How well do first-principles methods describe C3H8NaO6P (P21/c)?

Volume: experiment: 9.50 Å³/atom (150 K, diffraction) | calculated: r2SCAN+rVV10 9.11 Å³/atom